{"compound": "ordered Sn0.5Ge0.5BiSbSe4", "system": "2D sheet", "method": "PBE+D3(BJ)", "remark": "doubtful", "electron work function [eV]": 5.5}
{"compound": "CoAl2", "system": "(001) film, about 8 Å thick, with Ru for the outermost Al", "method": "DFT (PBEsol)", "electron work function [eV]": 4.6}
{"compound": "(101)-oriented Pt3Co2Rh surface", "space_group": "No. 123", "system": "10.6 Å thick film", "method": "DFT (PBE)", "electron work function [eV]": 4.9}
{"compound": "(010)-oriented Ti2CSi surface", "space_group": "No. 26", "system": "4.7 Å thick film", "method": "RPBE", "electron work function [eV]": 4.3}
{"compound": "(100)-oriented BiCuOTe surface", "space_group": "No. 129", "system": "6.0 Å thick film", "method": "DFT (PBEsol)", "electron work function [eV]": 3.6}
{"compound": "(11-20)-oriented Cu5Ni2 surface", "space_group": "No. 166", "system": "6.3 Å thick film", "method": "DFT (PBE)", "electron work function [eV]": 4.5}
{"compound": "(11-20)-oriented Ge2SiC surface", "space_group": "No. 156", "system": "5.4 Å thick film", "method": "DFT (PBE)", "electron work function [eV]": 5.0}
{"compound": "TiMo2", "space_group": "Fmmm", "system": "(010) surface, 6.9 Å film", "method": "DFT (PBE)", "electron work function [eV]": 4.6}
{"compound": "NiAu", "space_group": "C2/m", "system": "(001) surface, 4.3 Å film", "method": "DFT (PBEsol)", "electron work function [eV]": 5.4}
{"compound": "WGeSi", "space_group": "C2/m", "system": "(001) surface, 12.2 Å film", "method": "DFT (PBE)", "electron work function [eV]": 4.8}
{"compound": "2H-tantalum disulfide", "system": "2D sheet, 2-layer slab", "method": "WC", "electron work function [eV]": 6.0, "experiment": "TaS2 (P63/mmc): work function 5.6 eV"}
{"compound": "lanthanum dodecaboride (LaB12)", "space_group": "No. 225", "system": "(001) facet, 7.6 Å thick film", "method": "DFT (r2SCAN)", "electron work function [eV]": 4.7}
{"compound": "ordered W0.25Mo0.75Se0.25Te1.75", "space_group": "No. 6", "system": "2D sheet, 1L", "method": "vdW-DF-cx", "remark": "doubtful", "electron work function [eV]": 4.6}
{"compound": "Ni3FeS4", "system": "2D sheet", "method": "DFT (LDA)", "electron work function [eV]": 5.1}
{"compound": "TaVC2", "space_group": "P4/mmm", "system": "(110) surface, 6.5 Å film", "method": "DFT (PBE)", "electron work function [eV]": 3.8}
{"compound": "(100)-oriented MoTi3Si2C6 surface", "space_group": "No. 5", "system": "4.8 Å thick film", "method": "DFT (r2SCAN)", "electron work function [eV]": 4.2}
{"compound": "Cu2SnS3", "space_group": "Cc", "system": "(010) surface, 5.7 Å film", "method": "DFT (PBEsol)", "electron work function [eV]": 5.0}
{"compound": "(11-20)-oriented ordered W0.5Mo0.5N surface", "space_group": "No. 156", "system": "7.0 Å thick film", "method": "DFT (r2SCAN)", "electron work function [eV]": 4.5}
{"compound": "(010)-oriented ordered Hf0.5Ti0.5Ge surface", "space_group": "No. 38", "system": "7.6 Å thick film", "method": "vdW-DF2", "electron work function [eV]": 3.8}
{"compound": "CoNiGeSi3", "space_group": "R3m", "system": "(11-20) surface, 3.9 Å film", "method": "DFT (PBE)", "electron work function [eV]": 4.6}
{"compound": "SnCuO2", "space_group": "No. 99", "system": "2D sheet, 2-layer slab", "method": "rev-vdW-DF2", "remark": "doubtful", "electron work function [eV]": 5.4}
{"compound": "(010)-oriented ordered W0.5Mo0.5 surface", "space_group": "No. 65", "system": "9.0 Å thick film", "method": "DFT (PBE)", "electron work function [eV]": 4.7}
{"compound": "(001)-oriented Zr2HfCN2 surface", "space_group": "No. 71", "system": "9.8 Å thick film", "method": "r2SCAN+rVV10", "electron work function [eV]": 2.5}
{"compound": "(001)-oriented rock-salt lanthanum arsenide surface", "space_group": "No. 225", "system": "12.4 Å thick film", "method": "DFT (PBE)", "electron work function [eV]": 3.7}